PbGeO3 (space group R-3), (0001) surface
functional: r2SCAN+rVV10
ionization potential: 5.2 eV

GeIn2Te (space group I-42d)
functional: r²SCAN
electron-phonon coupling λ with 0.1 holes per atom in r2SCAN: 0.51
logarithmic mean energy of the phonons that couple with 0.1 holes per atom in r2SCAN: 7.4 meV
superconducting temperature by anisotropic theory with 0.1 holes per atom in r2SCAN: 0.9 K
superconducting temperature with 0.1 holes per atom in r2SCAN: 0.9 K

defect chalcopyrite zinc gallium telluride, temperature: 300, grain: 1
functional: HSE06
lattice thermal conductivity along c at 300 K by the Boltzmann equation in HSE06: 5.98 W/(m K)

K4GaAl2Si3O12Br (space group Cc)
functional: Boltzmann equation in r2SCAN
share of the lattice thermal conductivity that is tunnelling between modes at 300 K by the Boltzmann equation in r2SCAN: 38.23 %
mean width of the phonons, as a share of their frequency, in r2SCAN at 300 K: 3.5 %

Mg3S2Se (space group P-3m1)
functional: G0W0@r2SCAN
computed band gap by G0W0 to which the spectrum is moved: 3.95 eV
computed band gap by G0W0: 3.95 eV

beta-Na2S2 (space group P63/mmc)
functional: r2SCAN+rVV10
shear modulus: 18 GPa
Young's modulus: 44 GPa

PdGe2 (space group Pnnm)
functional: linear response in r2SCAN
electron-phonon coupling λ: 0.464

Al10MgO16 (space group R3m)
functional: Boltzmann equation in r2SCAN
share of the lattice thermal conductivity that is tunnelling between modes at 300 K by the Boltzmann equation in r2SCAN: 6.02 %
ratio of the best direction's lattice thermal conductivity to the worst's at 300 K by the Boltzmann equation in r2SCAN: 1.03
lattice thermal conductivity in its worst direction at 300 K by the Boltzmann equation in r2SCAN: 25.18 W/(m K)
mean width of the phonons, as a share of their frequency, at 300 K by the Boltzmann equation in r2SCAN: 0.81 %
mean lattice thermal conductivity in r2SCAN at 300 K: 25.75 W/(m K)

B2Cr5Si (space group I4/mcm)
functional: r2SCAN, from the Fermi surface
mean plasma frequency: 1.86 eV

Ca8Mg (space group I4/mmm)
functional: r²SCAN
density: 1.59 g/cm³
energy above competing phases: 26 meV/atom
cohesive energy: 2.05 eV/atom
states at Fermi level: 1.05 per eV per atom

Ca5Ge3O11 (space group P-1)
functional: r2SCANh
volume: 14 Å³ per atom
observed: volume = 13.60 Å³/atom (diffraction)

O9Ti2V4 (space group P-3c1)
functional: HSE06, on the structure from r2SCAN+U, of the electrons alone, at long wavelengths
birefringence: 1.115
refractive index: 3.029

Hg3SeS2 (space group Cc)
functional: Boltzmann equation in the hybrid HSE06
remark: k-mesh untested
ratio of the best direction's lattice thermal conductivity to the worst's at 300 K by the Boltzmann equation in HSE06: 1.06
lattice thermal conductivity in its worst direction at 300 K by the Boltzmann equation in HSE06: 0.69 W/(m K)
mean lattice thermal conductivity at 300 K by the Boltzmann equation in HSE06: 0.71 W/(m K)
mean lattice thermal conductivity in HSE06 at 300 K in grains of 20 nm: 0.488 W/(m K)

EuIn2Rh (space group Cmcm)
functional: time-dependent r2SCAN
main peak of electron energy loss by TDDFT: 13.0 eV

C3STi4 (space group P63/mmc)
functional: r2SCAN+rVV10, from the optical spectrum
plasma energy of the free electrons: 2.10 eV

GaPtZr (space group P-62c)
functional: r²SCAN
energy of formation: -1.1 eV per atom

chalcopyrite zinc silicon diarsenide
functional: Kwant, on bands from HSE06 with spin-orbit coupling
peak forward tunnelling current: -4.1 log₁₀ of A/cm²
tunnelling resistance at zero bias: 2.4 log₁₀ of Ω cm²
tunnelling current at a reverse bias of 0.3 V: 0.13 log₁₀ of A/cm²

La3Mg4Si4 (space group Immm), (001) face
functional: r²SCAN
work function: 1.9 eV

Nb2O4Sr (space group Pbcm)
functional: r²SCAN
shear modulus: 80 GPa
Young's modulus: 207 GPa

Co2Ge2Th (space group I4/mmm)
functional: r2SCAN, with independent particles
film's extinction coefficient k at 365 nm: 2.12
film's refractive index n at 365 nm: 3.04

Hf2IrMn (space group Fm-3m)
functional: r²SCAN
energy of formation: -0.6 eV per atom

tristrontium dinitride (space group Ia-3)
functional: r2SCAN with the gap of HSE06, with independent particles
highest principal refractive index at 1550 nm: 2.43

AsAu2CuO4 (space group P1)
functional: HSE06
volume: 16 Å³ per atom

Sc5As2Se4 (space group C2/m)
functional: r²SCAN
resistivity at 300 K: 29 μΩ cm